Computed values

We ran HSE06 on Cl (I4/mmm) and found that its calculated E_g is 0.0 eV. When C4H11NO2S (Pmn21) (+1.12% shear strain between [100] and [001]) is calculated with HISS, the calculated E_g is 8.6 eV. We ran WC on Pd8SeS (P-4) and found that its DOS within ~0.2 eV of E_F is 0.509 states/eV per atom. We ran SevenNet-0 (machine-learned potential) on L10 NiFe (P4/mmm) and found that its lowest zone-center optical phonon frequency (negative if imaginary) is 172.8 cm^-1. We ran PBEsol on Mn2KH7 (Cmmm) and found that its net spin moment is 0.6 μB/atom. When Li3CdIr4Rh4Al4 (P-43m) is calculated with SevenNet-0 (machine-learned potential), the mean atomic volume is 14 Å^3/atom. When Ta3LiO8 (P2_1/c) is calculated with PBEsol, the Debye temperature (elastic) is 418.0 K. We ran HSE06+D3 on H3Se2 (P1) and found that its length of lattice vector b is 5.659 Å, its lattice constant c is 7.888 Å, its crystallographic density D_x is 2.804 g/cc, its ⟨d_NN⟩ is 1.473 Å, its shortest Se–X distance (X in the first shell) is 1.467 Å and its maximum first-shell Se–neighbour separation r_max is 1.479 Å. When OsS2Br12 (C2/m) (at p = 1 GPa) is calculated with r2SCAN+rVV10, the net spin moment is 0.1 μB/atom. When VMo3S2Se6 (P3m1) is calculated with HSE06, the calculated E_g is 0.0 eV. We ran r2SCAN on SnMg2K2Rb2Si (Amm2) (at the lattice parameters of Rb2K2Cd2SnSi) and found that its ⟨d_NN⟩ is 3.139 Å and its average nearest-neighbor distance at the 2-coordinate Mg site is 2.657 Å. When LiO (P63/mmc) is measured, a = 3.183, c = 7.726 Å (diffraction) and the density is 2.363 g/cm³ (hexagonal). When hexagonal LiO is calculated with HSE06, the lattice parameter along the a axis is 3.120 Å, the lattice constant c is 7.611 Å, the crystallographic density D_x is 2.375 g/cc, the ⟨d_NN⟩ is 1.775 Å, the shortest Li–X distance (X in the first shell) is 1.952 Å and the maximum first-shell Li–neighbour separation r_max is 2.137 Å. We ran PBEsol on Pb2CdSnS4 (P4/mmm) and found that its mean atomic volume is 24 Å^3/atom. When Cu2Rb2STe (Amm2) (under uniaxial strain of -3% in the [010] direction) is calculated with HSE06, the maximum first-shell Te–neighbour separation r_max is 2.453 Å. When CdKRbO2 (I4mm) (-1.5% (001) biaxial strain) is calculated with PBEsol, the hole effective mass (harmonic mean over directions) is 1.895 m_e, the median energy of optical excitations is 5.505 eV, the E_strain is 1.595 meV atom⁻¹ and the mean biaxial stress (tension positive) is -0.654 GPa. When ZnPt4Nb2Mg (R-3m) is calculated with PBEsol, the DOS within ~0.2 eV of E_F is 0.723 states/eV per atom. When AgK2Cs3Sb2 (R-3m) is calculated with evGW0@PBEsol, the calculated E_g is 1.8 eV. When Sc2Mn3Fe (P63/mmc) is calculated with SevenNet-l3i5 (machine-learned potential), the mean atomic volume is 14 Å^3/atom. When CdAgY2 (P4/mmm) is calculated with PBEsol, the DOS within ~0.2 eV of E_F is 1.000 states/eV per atom and the Fermi velocity averaged over the Fermi surface is 2.792 10⁵ m/s. When Zn2MgO3 (P3m1) is calculated with PBEsol, the VRH shear modulus G is 42.39 GPa, the VRH Young's modulus is 115.2 GPa, the C11 is 199.8 GPa, the C12 is 115.8 GPa and the C13 is 101.0 GPa. When ZrPd3 (Pm-3m) is calculated with rev-vdW-DF2, the C44 is 100.7 GPa, the Poisson's ratio (Hill) is 0.301, the longitudinal sound velocity v_l (polycrystalline) is 5.304 km/s, the isotropic aggregate V_S is 2.831 km/s and the Debye temperature (elastic) is 373.1 K. When IrZr (P4/mmm) is calculated with HSE06, the calculated E_g is 0.0 eV. We ran r2SCAN on Co3MoB2 (P6/mmm) (at the lattice parameters of NbCo3B2) and found that its calculated E_g is 0.0 eV. We ran PBEsol on beta-USi2 (P6/mmm) ((10-10) plane strained biaxially by +3%, remaining dimensions unchanged) (remark: without LO-TO splitting) and found that its maximum zone-center phonon frequency (no LO-TO splitting) is 440 cm^-1.